α-MoSi2 (I4/mmm) (+0.8% uniaxial strain along [110]) was studied in DFT (PBEsol), where its density of states N(E) averaged over approximately EF ± 0.2 eV equals 0.083 states/eV per atom, its strain energy equals 1.198 meV/atom and its uniaxial stress σ (positive in tension) equals 3.528 GPa. CSi3 (P3m1) was studied in DFT (PBE), where its density of states N(E) averaged over approximately EF ± 0.2 eV equals 0.213 states/eV per atom and its mean Fermi velocity ⟨vF⟩ equals 5.147 10⁵ m/s. A two-dimensional (2D) nanosheet of NbMoS3Se (uniaxial Δa/a0 = -1.5%, with a the shortest lattice vector) was studied in rev-vdW-DF2, where its density of states N(E) averaged over approximately EF ± 0.2 eV equals 0.496 states/eV per atom. Within AM05, Au is found to have a density of states N(E) averaged over approximately EF ± 0.2 eV of 0.276 states/eV per atom, a mean Fermi velocity ⟨vF⟩ of 13.81 10⁵ m/s, a c11 of 178.2 GPa and a c12 of 157.0 GPa. When it is measured, the C11 is 187 GPa (fcc, single crystal) and the C12 is 157 GPa (fcc). TiPtS2Se2 (P-3m1) was studied in DFT (LDA) (remark: doubtful), where its density of states N(E) averaged over approximately EF ± 0.2 eV equals 0.298 states/eV per atom. AuZr2 (I4/mmm) was studied in DFT (PBE), where its density of states N(E) averaged over approximately EF ± 0.2 eV equals 0.526 states/eV per atom and its mean Fermi velocity ⟨vF⟩ equals 4.205 10⁵ m/s. Within DFT (PBEsol), rock-salt NbC (at a pressure of 4.5 GPa) is found to have a density of states N(E) averaged over approximately EF ± 0.2 eV of 0.354 states/eV per atom and a mean Fermi velocity ⟨vF⟩ of 8.299 10⁵ m/s. Within DFT (PBEsol), Ru4IrNi3 (Fmm2) (-2% biaxial strain parallel to (010)) is found to have a density of states N(E) averaged over approximately EF ± 0.2 eV of 1.330 states/eV per atom, a strain energy of 18.72 meV/atom and a mean in-plane stress σ∥ (positive = tensile) of -11.94 GPa. Within DFT (PBE), a two-dimensional (2D) nanosheet of HfZrSe2Te2 (+1.5% equibiaxial in-plane strain) (remark: doubtful) is found to have a density of states N(E) averaged over approximately EF ± 0.2 eV of 0.168 states/eV per atom. Cd4ZnO5 (R-3m) was studied in DFT (PBE) (remark: doubtful), where its density of states N(E) averaged over approximately EF ± 0.2 eV equals 0.028 states/eV per atom. Pd was studied in DFT (PBEsol), where its density of states N(E) averaged over approximately EF ± 0.2 eV equals 2.126 states/eV per atom, its mean Fermi velocity ⟨vF⟩ equals 2.970 10⁵ m/s, its ħω_p (directional average) equals 7.491 eV and its ⟨ρλ⟩ (orientational average) equals 4.027 10⁻¹⁶ Ω m². Experiment gives it a plasma energy of 5.46 eV (Drude fit by eye to infrared optical constants). Within rev-vdW-DF2, Cu (Im-3m) is found to have a density of states N(E) averaged over approximately EF ± 0.2 eV of 0.307 states/eV per atom, a mean Fermi velocity ⟨vF⟩ of 10.96 10⁵ m/s and an energy relative to fcc of 38.45 meV/atom. Within DFT (r2SCAN), Pb2BiNbO6 (P4/mmm) is found to have a density of states N(E) averaged over approximately EF ± 0.2 eV of 0.173 states/eV per atom. Within r2SCAN+D3(BJ)+SOC, C15 TaV2 (Fd-3m) (-1% uniaxial strain along [001]) is found to have a density of states N(E) averaged over approximately EF ± 0.2 eV of 1.272 states/eV per atom, a strain energy of 0.649 meV/atom and a uniaxial stress σ (positive in tension) of -1.527 GPa. CdTe (P63/mmc) was studied in RPBE, where its density of states N(E) averaged over approximately EF ± 0.2 eV equals 0.201 states/eV per atom and its mean Fermi velocity ⟨vF⟩ equals 4.181 10⁵ m/s. Zr2Nb3N5 (R-3m) was studied in r2SCAN+D3(BJ)-ATM, where its density of states N(E) averaged over approximately EF ± 0.2 eV equals 0.417 states/eV per atom. Ti4AgCu3 (Amm2) was studied in RPBE, where its density of states N(E) averaged over approximately EF ± 0.2 eV equals 0.607 states/eV per atom. Within DFT (PBEsol), FeNi (R-3m) is found to have a density of states N(E) averaged over approximately EF ± 0.2 eV of 0.890 states/eV per atom, a mean Fermi velocity ⟨vF⟩ of 3.521 10⁵ m/s, a spin polarization P close to the Fermi level of -49.11 % and a maximum site-projected spin moment of 2.431 Bohr magnetons. As measured, FeNi (alloy, Fm-3m) has an ordered moment of 2.6 μB (for Fe, neutron diffuse scattering). Ti3CoPd2Ge3 (Amm2) (+1% uniaxial strain along [100], other dimensions held) was studied in DFT (PBE), where its density of states N(E) averaged over approximately EF ± 0.2 eV equals 0.794 states/eV per atom, its strain energy equals 1.006 meV/atom and its uniaxial stress σ (positive in tension) equals 1.982 GPa. Within RPBE, AuAg2In (P3m1) is found to have a density of states N(E) averaged over approximately EF ± 0.2 eV of 0.249 states/eV per atom and a mean Fermi velocity ⟨vF⟩ of 10.79 10⁵ m/s. L12 Ni3Pd was studied in DFT (LDA), where its density of states N(E) averaged over approximately EF ± 0.2 eV equals 1.625 states/eV per atom, its spin polarization P close to the Fermi level equals -75.75 % and its maximum site-projected spin moment equals 0.647 Bohr magnetons. TaWAl6 (P-6m2) (on the lattice of TaWCu6) was studied in optB88-vdW, where its density of states N(E) averaged over approximately EF ± 0.2 eV equals 0.437 states/eV per atom. Within TPSS, W7Mo (P-4m2) (remark: doubtful) is found to have a density of states N(E) averaged over approximately EF ± 0.2 eV of 0.389 states/eV per atom. Within DFT (PBE), hcp Ta (P63/mmc) is found to have a density of states N(E) averaged over approximately EF ± 0.2 eV of 1.235 states/eV per atom and a mean Fermi velocity ⟨vF⟩ of 5.149 10⁵ m/s. ReSTe (P-6m2) (at a pressure of 4 GPa) was studied in PBE+D3(BJ), where its density of states N(E) averaged over approximately EF ± 0.2 eV equals 0.847 states/eV per atom. Within DFT (PBEsol), Ta2W3Nb (Cmm2) is found to have a density of states N(E) averaged over approximately EF ± 0.2 eV of 0.732 states/eV per atom. Within DFT (PBE), Zr2Ti2NbN5 (Immm) is found to have a density of states N(E) averaged over approximately EF ± 0.2 eV of 0.406 states/eV per atom. Within revPBE, CoNiCuIn (F-43m) (remark: doubtful) is found to have a density of states N(E) averaged over approximately EF ± 0.2 eV of 1.076 states/eV per atom. Nb2CuAl (Pmmm) (-0.5% biaxial strain parallel to (001)) was studied in BLYP, where its density of states N(E) averaged over approximately EF ± 0.2 eV equals 0.680 states/eV per atom. Co2PtMn (Pmmm) was studied in LAK (remark: not the ground state), where its density of states N(E) averaged over approximately EF ± 0.2 eV equals 0.898 states/eV per atom, its mean Fermi velocity ⟨vF⟩ equals 2.812 10⁵ m/s, its spin polarization P close to the Fermi level equals -64.36 % and its maximum site-projected spin moment equals 3.362 Bohr magnetons. ZrNi4Sn (F-43m) was studied in DFT (r2SCAN), where its density of states N(E) averaged over approximately EF ± 0.2 eV equals 0.909 states/eV per atom. Within PBE+D3(BJ), VPtSe4 (C2/m) (-1.6% biaxial strain in the (100) plane) is found to have a density of states N(E) averaged over approximately EF ± 0.2 eV of 0.405 states/eV per atom, a spin polarization P close to the Fermi level of 58.60 %, a maximum site-projected spin moment of 1.236 Bohr magnetons, a strain energy of 4.286 meV/atom and a mean in-plane stress σ∥ (positive = tensile) of -2.043 GPa.